First-principles data

r2SCAN+rVV10 run on LaAsSe (space group P4/nmm) finished: V/N = 25.1 Å3/atom
DFT-PBEsol run on YAuSi (yttrium gold silicide) (space group P63mc) finished: V/N = 19.9 Å3/atom; vs experiment: volume = 20.03 Å³/atom (diffraction)
r2SCAN+rVV10 run on RbAcSbH (space group P4/nmm) finished: V/N = 32.2 Å3/atom
DFT-r2SCAN run on Y3InO6 (yttrium indium oxide) (space group Pcca), no spin finished: V/N = 14.5 Å3/atom
DFT-r2SCAN run on AlB2-type niobium diboride (space group P6/mmm) finished: V/N = 9.2 Å3/atom
vdW-DF-cx run on ThNCl (thorium nitride chloride) (space group P4/nmm) finished: V/N = 19.0 Å3/atom
DFT-r2SCAN run on Y2Mg2Nb3B12 (yttrium magnesium niobium boride) (space group P-6m2) finished: V/N = 10.7 Å3/atom
DFT-r2SCAN run on Nb4CuSiSb2 (space group I4/mcm) finished: V/N = 17.4 Å3/atom
rev-vdW-DF2 run on TlAl3P2Se2 (space group I-4m2) finished: V/N = 23.5 Å3/atom
r2SCAN+rVV10 run on Bi2Pd2Pt7Te6 (space group Cm) finished: V/N = 22.6 Å3/atom
DFT-r2SCAN run on Li2HfF6 (lithium hexafluorohafnate) (space group P-31m) finished: V/N = 10.9 Å3/atom; vs experiment: volume = 11.06 Å³/atom (293 K, diffraction)
DFT-r2SCAN run on K-Au compound KAu5 (space group P6/mmm) finished: V/N = 21.4 Å3/atom; vs experiment: volume = 20.75 Å³/atom (diffraction)
DFT-r2SCAN run on ZrOSe (space group P4/nmm) finished: V/N = 17.7 Å3/atom
r2SCAN+D3 run on La2BrClF4 (space group R3m) finished: V/N = 19.5 Å3/atom
r2SCAN+rVV10 run on YPS4 (yttrium thiophosphate) (space group C2/m) finished: V/N = 24.8 Å3/atom; vs experiment: YPS4 (I41/acd): volume = 22.47 Å³/atom (diffraction)
DFT-r2SCAN run on SrIr2Si2 (strontium iridium silicide) (space group I4/mmm) finished: V/N = 17.8 Å3/atom
r2SCAN+rVV10 run on ReIrCd2B2 (space group P-3m1) finished: V/N = 13.8 Å3/atom
DFT-r2SCAN run on La2O2BrCl (space group P4mm) finished: V/N = 20.7 Å3/atom
r2SCAN+rVV10 run on Pd2Pt7Sb2Te6 (space group Cm) finished: V/N = 22.2 Å3/atom
DFT-r2SCAN run on Cu-Cd-Zn-In compound Cu3CdZnIn (space group P63mc) finished: V/N = 14.8 Å3/atom
DFT-r2SCAN run on Nb2FeNiSi2 (niobium iron nickel silicide) (space group I-42d) finished: V/N = 14.8 Å3/atom
r2SCAN+rVV10 run on CdI (cadmium iodide) (space group I4/mmm) finished: V/N = 33.9 Å3/atom
DFT-r2SCAN run on Si2O(BO3)2 (space group P-3) finished: V/N = 12.6 Å3/atom
r2SCAN+rVV10 run on La-Pd-Cd compound La2Pd2Cd (space group P4/mbm) finished: V/N = 24.3 Å3/atom
DFT-r2SCAN run on Li-Ba-Pt compound LiBaPt (space group P4/nmm) finished: V/N = 24.6 Å3/atom
r2SCAN+rVV10 run on thenardite-type cadmium orthosilicate finished: V/N = 12.4 Å3/atom
DFT-r2SCAN run on Ni2AsTe2 (space group P63mc) finished: V/N = 20.4 Å3/atom
r2SCAN+rVV10 run on CaLaTeI3 (space group P21/m) finished: V/N = 38.8 Å3/atom
r2SCAN+rVV10 run on NiSb2 (space group Pnnm) finished: V/N = 20.9 Å3/atom; vs experiment: volume = 20.95 Å³/atom (diffraction)
DFT-r2SCAN run on Ir3S8 (space group R-3) finished: V/N = 16.7 Å3/atom
r2SCAN+rVV10 run on double perovskite Ba2InSbO6 finished: V/N = 14.1 Å3/atom
DFT-r2SCAN run on La-Ni-Sn compound LaNiSn2 (space group Cmcm) finished: V/N = 23.6 Å3/atom